First-principles data

crystal, space group, case, theory, remark, result, experiment
YRu4Si6, I-42m, -, HSE12, -, DOS within ~0.4 eV of E_F 0.283 states/eV per atom, -
In3Al3P5Sb, P3m1, -1.5% biaxial strain in the (10-10) plane, MACE-MPA-0 (machine-learned potential), -, atomic volume 24 Å³ per atom, -
cubic Rb2MgCdF6, Fm-3m, -2% (001) biaxial strain, r2SCAN, -, atomic volume 15 Å³ per atom, -
orthorhombic TiMoNiRu5, Pmm2, -, TPSS, -, DOS within ~0.2 eV of E_F 0.884 states/eV per atom, -
NbO2, Fm-3m, -, MACE-MPA-0 (machine-learned potential), -, bulk modulus K 276 GPa, "NbO2 (tetragonal, I41/a): bulk modulus 234.19 GPa (296 K, isothermal, Hill average from single-crystal constants, ultrasonic pulse)"
tetragonal Nb3Ag, P4/nmm, -, HSE06, -, formation energy 0.1 eV per atom, -
hexagonal KVSe2, P63/mmc, -, PBEsol+DMFT, -, largest paramagnetic-state d-shell local moment at long times 0.392 Bohr magnetons; largest instantaneous d-electron local moment 2.011 Bohr magnetons, -
tetragonal W3MoO12, I4mm, -2.4% uniaxial strain parallel to [100], r2SCAN, -, E_onset (α = 10 μm⁻¹) 2.153 eV; power reflection coefficient at 589 nm 23.63 %; optical constant n at 589 nm 2.809; optical constant n at 193 nm 1.497; k (193 nm) 0.922, -
tetragonal NaAu3ZrTe4, P-42m, -1.2% (100) biaxial strain, mTASK, doubtful, conduction-band effective mass 2.55 m₀, -
rhombohedral Pb4S2SeTe, R3m, -, HSE06, doubtful: it includes the strain energy of another functional's geometry, formation energy -0.5 eV per atom, -
orthorhombic TaW5Mo, Fmm2, -4.5% (001) biaxial strain, PBEsol, -, DOS within ~0.2 eV of E_F 0.444 states/eV per atom; E_strain 118.8 meV/atom; mean biaxial stress (tension positive) -28.86 GPa, -
hexagonal FeCN2, P63/mmc, -, r2SCAN+rVV10, not the ground state, magnetization M 1.0 μB per atom, -
tetragonal CaPb4Te5, I4/m, -, TM, -, E_onset (α = 10 μm⁻¹) 1.566 eV; power reflection coefficient at 589 nm 60.96 %; optical constant n at 589 nm 5.895; k (589 nm) 3.586; optical constant n at 193 nm 0.996; k (193 nm) 1.670, -
CoNi4, I4/m, +4.5% shear strain between [110] and [001], r2SCAN, -, magnetization M 1.0 μB per atom, -
rhombohedral TiNb2Pt4Al, R-3m, cell parameters taken from TiNb2Ru4Al, PBEsol, -, DOS within ~0.2 eV of E_F 0.717 states/eV per atom; elastic stiffness coefficient c11 436.3 GPa; elastic stiffness coefficient c12 331.6 GPa; elastic stiffness coefficient c13 179.2 GPa; elastic stiffness coefficient c33 511.9 GPa; elastic stiffness coefficient c44 51.56 GPa, -
Y3ScPt4Ag4, Cm, -, rMS-RPBEl, -, DOS within ~0.4 eV of E_F 0.475 states/eV per atom, -
tetragonal In, I4/mmm, +3% uniaxial strain parallel to [001], PBEsol, -, atomic volume 26 Å³ per atom, unstrained In (I4/mmm): volume 26.02 Å³/atom (diffraction)
La2Y3PdPt, P-1, +1.5% biaxial strain in the (001) plane, HSE06, -, calculated band gap 0.0 eV, -
tetragonal Dy2CuGa, P4/mmm, -, PBEsol, not the ground state, formation energy -0.4 eV per atom, -
rhombohedral Bi4Se3Te3, R3m, +2.4% uniaxial strain parallel to [11-20], rev-vdW-DF2, -, atomic volume 32 Å³ per atom, -
monoclinic Ta3WB4, Cm, Imm2 configuration, r2SCAN, -, a 6.517 Å; lattice parameter b 6.280 Å; c lattice constant 4.602 Å; D_calc 14.52 g/cc; avg. NN distance r_NN 2.128 Å, -
monoclinic P4SO6, P21/c, under an applied pressure of 3 GPa, HSE06+D3(BJ), -, lowest q = 0 optical phonon frequency ν_opt (minus sign if imaginary) 59.91 cm⁻¹, -
triclinic Cs2CaSnO4, P-1, P-1 configuration, MS-B86bl, doubtful: it includes the strain energy of another functional's geometry, formation energy -1.7 eV per atom, -
HfNbGe2, P-6m2, at 5 GPa, WC, -, power reflection coefficient at 589 nm 44.16 %; optical constant n at 589 nm 3.413; k (589 nm) 2.230; optical constant n at 193 nm 1.907; k (193 nm) 1.927, -